Computed values

## PtSeO3 (C2/m, #12)
r²SCAN+rVV10 results
volume: 14.6 Å³ per atom

## SnHgBa (P63/mmc, #194)
DFT (r2SCAN) results
volume: 34.2 Å³ per atom
measured: volume = 33.17 Å³/atom (diffraction)

## ReBiCs2O6 (P-1, #2)
DFT (r2SCAN) results
volume: 22.9 Å³ per atom

## TeO2 (P-421m, #113)
r²SCAN+rVV10 results
volume: 16.9 Å³ per atom
measured: TeO2 (P41212): volume = 14.70 Å³/atom (diffraction)

## Mo2WSe4S2 (P-6m2, #187)
r²SCAN+D4 results
volume: 20.5 Å³ per atom

## chalcopyrite AlCuS2
DFT (r2SCAN) results
volume: 18.4 Å³ per atom
measured: volume = 18.57 Å³/atom (diffraction)

## tetragonal ZnNi
DFT (r2SCAN) results
volume: 11.6 Å³ per atom
measured: volume = 12.19 Å³/atom (diffraction)

## LiGe2N3 (Cmc21, #36)
DFT-PBEsol results
volume: 11.1 Å³ per atom

## CdCl2·H2O (Pnma, #62)
r²SCAN+rVV10 results
volume: 16.0 Å³ per atom

## half-Heusler YAuSn (F-43m)
DFT (r2SCAN) results
volume: 25.0 Å³ per atom
measured: YAuSn (P63mc): volume = 22.87 Å³/atom (diffraction)

## NaAs4O6Br (P6/mmm, #191)
r²SCAN+rVV10 results
volume: 17.1 Å³ per atom
measured: NaAs4O6Br (Pnma): volume = 16.65 Å³/atom (diffraction)

## ScRbSe2 (R-3m, #166)
DFT (r2SCAN) results
volume: 27.6 Å³ per atom

## Pt2Li2B (P4/mbm, #127)
DFT-PBEsol results
volume: 13.4 Å³ per atom

## CrNaTe2 (P-3m1, #164)
r²SCAN+rVV10 results
volume: 25.9 Å³ per atom

## W4PrC4 (I4/m, #87)
DFT (r2SCAN) results
volume: 13.0 Å³ per atom

## VNb5Te4 (P4/mmm, #123)
r²SCAN+rVV10 results
volume: 22.1 Å³ per atom

## NaH (P63/mmc, #194)
DFT (r2SCAN) results
volume: 16.5 Å³ per atom
measured: NaH (Fm-3m): volume = 14.53 Å³/atom (diffraction)

## Ti2KCO2 (P-3m1, #164)
DFT (r2SCAN) results
volume: 11.5 Å³ per atom

## ordered Rb0.5Li0.5BeF3 (P1, #1)
r²SCAN+rVV10 results
volume: 12.3 Å³ per atom

## SnSeS (P-3m1)
r²SCAN+rVV10 results
volume: 24.7 Å³ per atom

## Bi2YO3 (P-3m1, #164)
r²SCAN+rVV10 results
volume: 19.3 Å³ per atom

## LiN (R-3m, #166)
DFT (r2SCAN) results
volume: 11.0 Å³ per atom

## InCu2Y2 (P4/mbm, #127)
DFT (r2SCAN) results
volume: 21.1 Å³ per atom

## PdLaP (P63/mmc, #194)
DFT (r2SCAN) results
volume: 21.1 Å³ per atom